Computed values

rock-salt cesium fluoride, (001) biaxial strain, ε = -3%
functional: r²SCAN
average electron effective mass: 0.58 m0

Au2 B2 La1 (space group I4/mmm, tetragonal), keeping the LaCo₂B₂ lattice
functional: r2SCAN+rVV10
electronic density of states near the Fermi level (within about 0.2 eV): 0.394 states/eV per atom
ħω_p (directional average): 5.218 eV
intraband plasma frequency ω_p (E ∥ ab): 4.652 eV
intraband plasma energy for polarisation parallel to the c axis: 6.198 eV
ρ_0λ averaged over transport directions: 11.60 10⁻¹⁶ Ω m²
resistivity–mean free path product in the basal plane: 13.41 10⁻¹⁶ Ω m²

B1 rubidium fluoride
functional: PBEsol
aggregate compressional wave velocity V_P: 3.503 km/s
speed of sound (shear waves, polycrystal): 1.917 km/s
elastic Debye temperature θ_D: 226.9 K
experiment: longitudinal speed of sound 3.42 km/s (rock salt, polycrystal), transverse speed of sound 1.828 km/s (rock salt, 295 K, Hill average of single-crystal constants, ultrasonic pulse), Debye temperature 216 K (NaCl structure, 298 K, from Debye-Waller factors, X-ray/neutron diffraction or Mossbauer)

wurtzite aluminum nitride, (0001) biaxial strain, ε = +1.5%
functional: PBEsol
elastic constant C13: 102.3 GPa
elastic constant C33: 313.4 GPa
elastic constant C44: 116.2 GPa
E(ε) − E(0): 6.335 meV per atom
avg. in-plane stress (+ = tension): 6.380 GPa
Hill-averaged Poisson ratio: 0.238
experiment: unstrained AlN (P63mc): C13 99 GPa, C33 390 GPa, C44 118 GPa; unstrained AlN (hexagonal, P63mc): Poisson's ratio 0.25 (ceramic)

antifluorite lithium selenide, (001) biaxial strain, ε = +0.5%
functional: LDA
calculated E_g^dir: 3.412 eV

3C-silicon carbide (space group F4̄3m, cubic), +2% axial strain in the [110] direction
functional: r²SCAN
volume: 10.5 Å³/atom
experiment: unstrained SiC (F-43m): volume 10.35 Å³/atom (diffraction)

ordered In₀.₅Sc₀.₅N (space group R3m, rhombohedral)
functional: PBEsol
ρ: 5.286 g/cm3
avg. NN distance r_NN: 2.101 Å
a-axis lattice constant: 3.483 Å
c-axis lattice parameter: 16.85 Å
avg. NN distance at the Sc site (4 neighbors): 2.095 Å

wurtzite mercury sulfide
functional: HSEsol
calculated E_g^dir: 0.404 eV
experiment: HgS (P3221): band gap 2.0 eV

B2 CaCd
functional: PET-MAD-S 1.6 (machine-learned potential)
aggregate compressional wave velocity V_P: 3.671 km/s
speed of sound (shear waves, polycrystal): 2.095 km/s
elastic Debye temperature θ_D: 229.2 K

BN (space group F-43m), -4.5% biaxial strain in the (001) plane
functional: PBE+D3(BJ)
volume: 5.5 Å³/atom
experiment: unstrained BN (F-43m): volume 5.91 Å³/atom (diffraction)

copper tantalum sulfide (Cu₃TaS₄) (space group I4̄2m, tetragonal)
functional: r²SCAN
volume: 18.7 Å³/atom

ordered MoGe₀.₅Si₀.₅ (space group Fm3̄m, cubic)
functional: SevenNet-0 (machine-learned potential)
remark: without LO-TO splitting
highest phonon wavenumber at q = 0 (without LO–TO splitting): 257 cm^-1